Calculated properties

rhombohedral Ga2PBi (R3m, no. 160), uniaxial [0001] strain of -1% by SevenNet-l3i5 (machine-learned potential) → energy relative to the unstrained structure 0.519 meV atom⁻¹, applied uniaxial stress (σ > 0 for tension) -0.634 GPa
tetragonal Nd2HgSiO6 (P4/mmm, no. 123) by PBEsol → net magnetization 0.68 μB/atom
AlBAs2, sheet by LDA → minimum optical phonon frequency ω_min at the Γ point (imaginary modes negative) -94.11 cm^-1
WC-type HfS by LDA → ΔH_f -1.88 eV/atom
cubic Cs (Im-3m, no. 229) by PBE+D3(BJ) → volume 110.0 Å³ per atom [experimental value: volume 111.66 Å³/atom (78 K, diffraction)]
cubic Lu4Bi3P (Pm-3m, no. 221) by PET-MAD-S 1.6 (machine-learned potential) → volume 27.1 Å³ per atom
trigonal HfCrO2 (P321, no. 150) by LAK → density of states within about 0.4 eV of the Fermi energy 0.399 states/eV per atom, spin polarisation in the vicinity of the Fermi level 46.04 %, highest spin moment of any atom 3.081 Bohr magnetons
tetragonal SrLaInO4 (I4mm, no. 107) by r2SCAN → theoretical smallest direct gap 4.101 eV
full-Heusler LiPd2Si by r2SCAN → density 7.998 g/cm^3, average nearest-neighbor distance ⟨d_NN⟩ 2.557 angstrom, length of lattice vector a 5.904 angstrom, avg. NN distance at the Si site (8 neighbors) 2.557 angstrom [experimental value: a = 5.906 Å (Heusler L21, 300 K, powder XRD)]
rhombohedral Cd2Hg2S3Se (R3m, no. 160) by Stillinger-Weber (force field) → c44 27.08 GPa, Poisson's ratio (Voigt–Reuss–Hill average) 0.292, polycrystalline longitudinal sound velocity 3.965 km/s, S-wave velocity of the polycrystalline material 2.150 km/s, Debye temperature from elastic constants 242.1 K
hexagonal ScIn2AlO6 (P-6m2, no. 187) by PBE → ΔH_f -2.34 eV/atom
MgSnO2 (P4mm), at 2 GPa by PET-OMat-S+D3(BJ) (machine-learned potential) → volume 15.6 Å³ per atom
hcp Zr, (10-10) plane strained biaxially by +1.5% by EAM (force field) → minimum optical phonon frequency ω_min at the Γ point (imaginary modes negative) 84.69 cm^-1
orthorhombic SrTiO3 (Amm2, no. 38) by PBE → ΔH_f -3.12 eV/atom [experimental value: SrTiO3 (perovskite, Pm-3m): formation enthalpy -397 kcal/mol (298 K)]
trigonal HfMoN2 (P3m1, no. 156) by PBEsol → length of lattice vector a 2.939 angstrom, c-axis length 17.17 angstrom, density 11.73 g/cm^3, average nearest-neighbor distance ⟨d_NN⟩ 2.209 angstrom
cubic MnPd (Pm-3m, no. 221), constrained to the MnHg lattice by LDA → density of states within about 0.4 eV of the Fermi energy 0.631 states/eV per atom, highest spin moment of any atom 4.134 Bohr magnetons [experimental value: unstrained MnPd (CuAuI type, P4/mmm): ordered moment 4.4 μB (for Mn, 298 K, neutron diffraction)]
Y2AlN3 (R3) by HSE06@PBE → theoretical electronic band gap 3.65 eV
orthorhombic Ag4Bi (Ccce, no. 68), external pressure of 1 GPa by PW91 → density of states within about 0.2 eV of the Fermi energy 0.316 states/eV per atom
wurtzite CdTe (P63mc) by r2SCAN → hole conductivity effective mass (directional harmonic mean) 0.238 m_e [experimental value: CdTe (F-43m): hole mass 0.72 m_e]
trigonal HfZrSe4 (P-3m1, no. 164), (0001) plane strained biaxially by +2% by PET-OMAD-S+D3(BJ) (machine-learned potential) → energy relative to the unstrained structure 6.780 meV atom⁻¹, ⟨σ_∥⟩ (tension positive) 2.381 GPa
CdMgSSe (P3m1), +0.5% uniaxial strain along [1-100] by LDA → electron effective mass m* 0.15 m_e
hexagonal ZrN (P6_3/mmc, no. 194), uniaxial [0001] strain of +0.5% by PBEsol → minimum optical phonon frequency ω_min at the Γ point (imaginary modes negative) 123.5 cm^-1
cubic NiFe (Pm-3m, no. 221) by PBEsol → density of states within about 0.2 eV of the Fermi energy 1.539 states/eV per atom, Fermi-surface average of v_F 2.617 10⁵ m/s, spin polarisation in the vicinity of the Fermi level -79.04 %, highest spin moment of any atom 2.639 Bohr magnetons [experimental value: NiFe (alloy, Fm-3m): ordered moment 2.6 μB (for Fe, neutron diffuse scattering)]
monoclinic KNaFeF5 (C2/m, no. 12) by PBE+U → length of lattice vector a 12.73 angstrom, cell length b 5.651 angstrom, c-axis length 7.338 angstrom, angle β between the conventional lattice vectors a and c 116.3 degrees
tetragonal LaFeZn2 (P4/mmm, no. 123) by PBEsol (remark: not the ground state) → density 7.650 g/cm^3, average nearest-neighbor distance ⟨d_NN⟩ 2.681 angstrom, length of lattice vector a 3.190 angstrom, c-axis length 6.944 angstrom, avg. NN distance at the Fe site (8 neighbors) 2.576 angstrom
GaAl3S6 (R3), -0.8% biaxial strain in the (0001) plane by PET-OMat-S (machine-learned potential) → energy relative to the unstrained structure 1.434 meV atom⁻¹, ⟨σ_∥⟩ (tension positive) -1.617 GPa
MnP-type WP, (001) plane strained biaxially by +2.25% by PET-OMAD-S (machine-learned potential) → volume 14.7 Å³ per atom [experimental value: unstrained WP (Pnma): volume 14.39 Å³/atom (diffraction)]
tetragonal RuTa4 (I4/mmm, no. 139), external pressure of 3 GPa by PBE → volume 17.0 Å³ per atom
monoclinic InSb3Se2Te4 (Cm, no. 8) by PBE+D3(BJ) → avg. NN distance at the In site (6 neighbors) 2.989 angstrom
MoAl3 (I4/mmm) by PBEsol (remark: without LO-TO splitting) → highest Γ-point phonon frequency 378 cm^-1
MnHgS2 (P-4m2) by PBE (remark: not the ground state) → net magnetization 1.25 μB/atom
diamond-cubic Ge (Fd-3m, no. 227) by CHGNet 0.3.0 (machine-learned potential) → S-wave velocity of the polycrystalline material 0.924 km/s, Debye temperature from elastic constants 109.1 K [experimental value: transverse speed of sound 3.18 km/s (298 K, quasi-isotropic), Debye temperature 360 K (3-layer polytype, calorimetric, fitted where Cm = half of 3R)]